When Ta3ZrW2 in P4/mmm, no. 123 (+3% uniaxial strain along [001]) is calculated with HSE06 (remark: without LO-TO splitting), the highest phonon wavenumber at q = 0 (without LO–TO splitting) is 182 cm^-1. We ran r2SCAN on moganite (SiO2) (remark: without LO-TO splitting) and found that its highest phonon wavenumber at q = 0 (without LO–TO splitting) is 1200 cm^-1. In experiments on SiO2 (rutile (stishovite), P42/mnm), the highest zone-centre phonon is 967 cm⁻¹ (Raman scattering). When PbSnSSe in R3m, no. 160 (at 3 GPa) is calculated with PBEsol (remark: without LO-TO splitting), the highest phonon wavenumber at q = 0 (without LO–TO splitting) is 197 cm^-1. We ran r2SCAN+D3(BJ) on SnO2 in Ibam, no. 72 (at 6 GPa) (remark: without LO-TO splitting) and found that its highest phonon wavenumber at q = 0 (without LO–TO splitting) is 698 cm^-1. As measured, SnO2 (rutile, P42/mnm) at ambient pressure has a highest zone-centre phonon of 776 cm⁻¹ (single crystal, B2g, Raman). We ran PBEsol on GaInAsSb in P3m1, no. 156 (+1.5% biaxial strain in the (11-20) plane, other dimensions held) (remark: without LO-TO splitting) and found that its highest phonon wavenumber at q = 0 (without LO–TO splitting) is 239 cm^-1. When ZnLi3 in Pm-3m, no. 221 (on the lattice of ZnAg3) is calculated with PET-OMAD-S (machine-learned potential) (remark: without LO-TO splitting), the highest phonon wavenumber at q = 0 (without LO–TO splitting) is 408 cm^-1. We ran PET-OMat-S (machine-learned potential) on CdSn3S4 in P4/mmm, no. 123 (on the lattice of CdSn3Se4) (remark: without LO-TO splitting) and found that its highest phonon wavenumber at q = 0 (without LO–TO splitting) is 214 cm^-1. When Cd2PAt in I-42d is calculated with PBEsol (remark: without LO-TO splitting), the highest phonon wavenumber at q = 0 (without LO–TO splitting) is 354 cm^-1. We ran PBEsol on ThCdNAs in R-3m, no. 166 (remark: without LO-TO splitting) and found that its highest phonon wavenumber at q = 0 (without LO–TO splitting) is 524 cm^-1. When MgYAu4 in F-43m, no. 216 is calculated with HSE06 (remark: without LO-TO splitting), the highest phonon wavenumber at q = 0 (without LO–TO splitting) is 214 cm^-1. We ran PBEsol on Sc3Sb2Se in Immm (-3.6% uniaxial strain along [100]) (remark: without LO-TO splitting) and found that its highest phonon wavenumber at q = 0 (without LO–TO splitting) is 255 cm^-1. We ran r2SCAN on W2SiGe in Pmmm (on the lattice of Ti2SiGe) (remark: without LO-TO splitting) and found that its highest phonon wavenumber at q = 0 (without LO–TO splitting) is 290 cm^-1. When TiMoHfC3 in P3m1, no. 156 is calculated with PBEsol (remark: without LO-TO splitting), the highest phonon wavenumber at q = 0 (without LO–TO splitting) is 700 cm^-1. When α-TiPt (+3% uniaxial strain along [001]) is calculated with MEAM (force field) (remark: without LO-TO splitting), the highest phonon wavenumber at q = 0 (without LO–TO splitting) is 304 cm^-1. When ordered GaP0.2As0.8 in I-4m2, no. 119 is calculated with rev-vdW-DF2 (remark: without LO-TO splitting), the highest phonon wavenumber at q = 0 (without LO–TO splitting) is 334 cm^-1. When SnHg4Se5 in I-4, no. 82 (on the lattice of SnCd4Se5) is calculated with r2SCAN (remark: without LO-TO splitting), the highest phonon wavenumber at q = 0 (without LO–TO splitting) is 171 cm^-1. When InGaTe2 in R3m is calculated with HSE06+D3(BJ) (remark: without LO-TO splitting), the highest phonon wavenumber at q = 0 (without LO–TO splitting) is 290 cm^-1. We ran HSEsol on NbPt2 in Immm, no. 71 (remark: without LO-TO splitting) and found that its highest phonon wavenumber at q = 0 (without LO–TO splitting) is 207 cm^-1. When Sr2SCl2 in P-3m1, no. 164 is calculated with r2SCAN+D3(BJ) (remark: doubtful: it relaxed to a cell whose proportions differ from the given one's by over 8%; without LO-TO splitting), the highest phonon wavenumber at q = 0 (without LO–TO splitting) is 228 cm^-1. We ran rigid-ion Morse (force field) on Zn5NiO6 in C2/m, no. 12 (+4.5% shear strain between [100] and [010]) (remark: without LO-TO splitting) and found that its highest phonon wavenumber at q = 0 (without LO–TO splitting) is 726 cm^-1. When cubic perovskite BaMoO3 in Pm-3m (+3.6% biaxial strain in the (001) plane, other dimensions held) is calculated with HSE06 (remark: without LO-TO splitting), the highest phonon wavenumber at q = 0 (without LO–TO splitting) is 493 cm^-1. We ran r2SCAN on TaNb5As2P4 in Imm2 (-1% biaxial strain in the (001) plane) (remark: without LO-TO splitting) and found that its highest phonon wavenumber at q = 0 (without LO–TO splitting) is 392 cm^-1. We ran BEEF-vdW on GaBr2I in P-1 (remark: without LO-TO splitting) and found that its highest phonon wavenumber at q = 0 (without LO–TO splitting) is 300 cm^-1. We ran rVV10 on 2H-CrS2 (+3.6% shear strain between [11-20] and [0001]) (remark: without LO-TO splitting) and found that its highest phonon wavenumber at q = 0 (without LO–TO splitting) is 488 cm^-1. When Mg2Zn2S3Te in Amm2, no. 38 (-2.4% uniaxial strain along [010]) is calculated with PBEsol (remark: without LO-TO splitting), the highest phonon wavenumber at q = 0 (without LO–TO splitting) is 388 cm^-1. We ran PBEsol on Ba2PdGe in Amm2, no. 38 (remark: without LO-TO splitting) and found that its highest phonon wavenumber at q = 0 (without LO–TO splitting) is 203 cm^-1. We ran PBEsol on AlIn3P2AsSb in P1 (+2% uniaxial strain along [010]) (remark: without LO-TO splitting) and found that its highest phonon wavenumber at q = 0 (without LO–TO splitting) is 400 cm^-1. When IrRhZnAl in F-43m, no. 216 (-0.8% biaxial strain in the (110) plane) is calculated with HSE06 (remark: without LO-TO splitting), the highest phonon wavenumber at q = 0 (without LO–TO splitting) is 326 cm^-1. When Al2ZnGeO6 in R3 (on the lattice of Sc2ZnGeO6) is calculated with SevenNet-0 (machine-learned potential) (remark: without LO-TO splitting), the highest phonon wavenumber at q = 0 (without LO–TO splitting) is 571 cm^-1. When IrN2 in P2_1/c, no. 14 (+1.5% uniaxial strain along [100], other dimensions held) is calculated with PBEsol (remark: without LO-TO splitting), the highest phonon wavenumber at q = 0 (without LO–TO splitting) is 855 cm^-1. When ordered MgSe0.5Te0.5 in R-3m, no. 166 is calculated with LDA (remark: without LO-TO splitting), the highest phonon wavenumber at q = 0 (without LO–TO splitting) is 308 cm^-1. When SrZrAg2 in P4/mmm is calculated with PBEsol (remark: without LO-TO splitting), the highest phonon wavenumber at q = 0 (without LO–TO splitting) is 143 cm^-1.